First-principles data

compound	space group	case	theory	remark	calculated band gap [eV]	experiment
MoGeAs	P4/nmm	on the lattice of NbGeAs	LDA (VWN)	-	0.00	-
Ti2S3Se	Pm	-	vdW-DF-cx	-	0.00	-
B-V2O5	C2/c	+1.5% shear strain between [001] and [010]	evGW0@PBEsol	-	3.10	unstrained V2O5 (orthorhombic Pmmn): optical gap = 2.08 eV (powder, 300 K, UV-vis diffuse reflectance)
molybdenum difluoride dioxide	Pmc21	-	HISS+SOC	-	4.60	-
GaSrAs	P3m1	with the lattice vectors of SrGaSb	revTPSS	-	0.47	-
CdBa2B2O6	C2/m	under uniaxial strain of +3% in the [010] direction	AM05	-	3.31	-
CuSrH4	I4/mcm	-	DFT-r2SCAN	-	0.00	-
Pt5Ge	P-1	-	vdW-DF3-opt2	-	0.00	-
hafnium oxide	P42/nmc	ε_biax = -1.2% in the (100) plane	HISS	-	7.09	unstrained HfO2 (phase not stated): band gap = 5.8 eV
L12 Pt3Fe	Pm-3m	under uniaxial strain of -1.5% in the [110] direction	DFT-r2SCAN	not the ground state	0.00	-
TaPt2	Cmcm	+4.5% shear strain between [001] and [100]	DFT-PBEsol	-	0.00	-
mercury selenide	Pmmn	-	DFT-PBEsol	-	0.00	HgSe (F-43m): band gap = 0.0 eV (zero-gap material)